Computed values

We ran HSE06 on KZnSb [No. 187] and found that its calculated E_g^dir is 1.32 eV.
We ran HSE06 on CsBiO3 [P-31c] and found that its calculated E_g^dir is 2.46 eV.
Experiment gives CsCdBr3 (P63/mmc) an optical gap of 4.1 eV (experimental value quoted from earlier work). We ran HSE06 on cesium cadmium bromide (CsCdBr3) [No. 194] and found that its calculated E_g^dir is 4.13 eV.
We ran r²SCAN+U on Ba2CoTeO6 [No. 225] and found that its calculated E_g^dir is 2.20 eV.
When Cs2Ni3Se4 [Fmmm] is calculated with HSE06, the calculated E_g^dir is 2.31 eV.
When CdIBr [No. 156] is calculated with HSE06, the calculated E_g^dir is 3.23 eV.
We ran PBE on Ca2LaBiO6 [No. 4] and found that its calculated E_g^dir is 2.29 eV.
When BaCu4S3 [No. 63] is calculated with HSE06, the calculated E_g^dir is 1.16 eV.